Simulation summary

According to MACE-MPA-0 (machine-learned potential), V4IrNi3 [R-3m, #166] (P = 1.5 GPa) has a volume of 13 Å3/atom.
At the mBJ level, BaAgPS4 [I-4, #82] shows a me* of 3.58 m_e.
At the PBEsol level, Zn6Se5Te [P-3m1, #164] shows an enthalpy of formation of -0.4 eV/atom.
At the r2SCAN level, BaLa2Pt [R-3m, #166] shows a volume of 42 Å3/atom.
At the rev-vdW-DF2 level, SnGe2Br6 [C2/m] (remark: doubtful) shows a hole conductivity effective mass (directional harmonic mean) of 1.682 m_e.
According to MACE-MPA-0 (machine-learned potential), Be2Ge2PSbAs2 [Pm, #6] (50% unlike-species pairs, P1 ordering) has a VRH shear modulus G of 35.83 GPa, an E_Hill of 92.19 GPa, a Γ-point frequency of the computational cell's topmost phonon branch of 518.9 cm-1, a Poisson's ratio (Hill) of 0.287, a longitudinal wave velocity of the polycrystalline aggregate of 5.074 km s⁻¹ and a speed of sound (shear waves, polycrystal) of 2.775 km s⁻¹.
At the r2SCAN level, W4Ru2CoCu [Amm2, #38] (uniaxial strain ε = -1% along [001]) shows a DOS within ~0.2 eV of EF of 0.638 states/eV per atom and a uniaxial stress σ (positive in tension) of -3.205 GPa.
At the PBEsol level, Ba2CoZnN [P4/mmm, #123] shows a bulk modulus of 60 GPa.
At the PBEsol level, WP [Fm-3m] shows a volume of 15 Å3/atom. When WP (Pnma) is measured, the volume is 14.39 Å³/atom (diffraction).
According to MACE-MPA-0 (machine-learned potential), CoAu7Si2 [I4/mmm, #139] (remark: without LO-TO splitting) has a highest optical phonon frequency at Γ of 265 cm-1.
According to r2SCAN, AuSnSb [F-43m] has a volume of 26 Å3/atom.
At the PBEsol level, Zr2Ni4ZnAl [P-3m1, #164] (remark: without LO-TO splitting) shows a highest optical phonon frequency at Γ of 359 cm-1.
At the PBEsol+D3 level, CaH2 [P42/mnm, #136] (remark: doubtful: it includes the strain energy of another functional's geometry) shows a total energy with respect to the P63/mmc structure of 139.5 meV per atom.
According to SevenNet-0+D3(BJ) (machine-learned potential), BaAgSbO4 [P-42c, #112] has an enthalpy of formation of -1.4 eV/atom.
According to r2SCAN+SOC, Ti3Sn [Pm-3m, #221] (+0.8% biaxial strain parallel to (001)) (remark: doubtful: the average over energy may be far from the value at the Fermi level itself, and can even change the other way) has a DOS within ~0.2 eV of EF of 1.224 states/eV per atom.
According to r2SCAN, Ta3B2 [P4/mbm, #127] (uniaxial strain ε = +1% along [100]) has a DOS within ~0.2 eV of EF of 0.243 states/eV per atom, an energy relative to the unstrained structure of 1.901 meV per atom and a uniaxial stress σ (positive in tension) of 4.863 GPa.
According to HSE12s, Zr2Pt2S7Se [Cm, #8] (P = 4 GPa) has a calculated energy gap of 1.1 eV.
At the PET-OMAD-S (machine-learned potential) level, ScAuCd [P4/mmm] shows a C44 of 42.70 GPa and a Poisson's ratio (Hill) of 0.357.
At the HSE06 level, CoNiAl2 [P21/m] (on the lattice of CoNiSi2) shows a DOS within ~0.2 eV of EF of 0.446 states/eV per atom.
According to HSE06, CuAlSe2 [R3m, #160] has a calculated smallest valence-to-conduction band gap at the same k-point of 0.227 eV. In the lab, CuAlSe2 (chalcopyrite, I-42d) shows a band gap of 2.71 eV.
According to HSE06+D3(BJ), Zr2TaS5Te [Cm, #8] (-1% biaxial strain parallel to (001)) has a volume of 21 Å3/atom.
According to DD-r2SCANH, Ga4TaNb3O16 [C2, #5] has a calculated smallest valence-to-conduction band gap at the same k-point of 5.546 eV.
At the SevenNet-0 (machine-learned potential) level, Hf2S3 [C2/m, #12] shows a VRH shear modulus G of 34.57 GPa, an E_Hill of 91.97 GPa, a Poisson's ratio (Hill) of 0.330, a longitudinal wave velocity of the polycrystalline aggregate of 4.231 km s⁻¹, a speed of sound (shear waves, polycrystal) of 2.131 km s⁻¹ and a Debye temperature from elastic wave velocities of 263.1 K.
At the PBEsol level, Ir5NiSe8 [F-43m, #216] shows an enthalpy of formation of -0.2 eV/atom.
According to r2SCAN+rVV10, CuAu2AgIn2 [R3m, #160] has a DOS within ~0.2 eV of EF of 0.381 states/eV per atom.
At the r2SCAN level, YHfGe [P4/nmm, #129] (in the unit cell of YTiGe) shows a DOS within ~0.2 eV of EF of 0.699 states/eV per atom, a VRH shear modulus G of 57.38 GPa, an E_Hill of 149.3 GPa, a C11 of 179.6 GPa, a C12 of 110.5 GPa and a C13 of 75.98 GPa.
According to HSE06, Zr2PtS2Se4 [P3m1, #156] has a calculated smallest valence-to-conduction band gap at the same k-point of 1.482 eV.
At the HSE06 level, GaAlSTeSe [P1, #1] shows an optical absorption threshold at 10 per micron of 3.360 eV, a reflectivity at 589 nm of 20.80 %, an optical constant n at 589 nm of 2.677, an imaginary part of the refractive index at 589 nm of 0.000, an optical constant n at 193 nm of 2.417 and an imaginary part of the refractive index at 193 nm of 2.213.
At the PET-OMat-S (machine-learned potential) level, MoTa3Co7Cu [P3m1, #156] shows a bulk modulus of 210 GPa.
At the HSE06+D3 level, C12H14N2O2Se4 [P21/c, #14] shows a volume of 12 Å3/atom.
At the vdW-DF-cx level, Ti6Al2O [Fm-3m, #225] (remark: doubtful: it includes the strain energy of another functional's geometry) shows an enthalpy of formation of -0.9 eV/atom.
According to PBEsol, Ca2OsBiO6 [R-3, #148] (-3% biaxial (0001) strain at constant perpendicular cell length) has a magnetic moment of 0.3 μ_B/atom.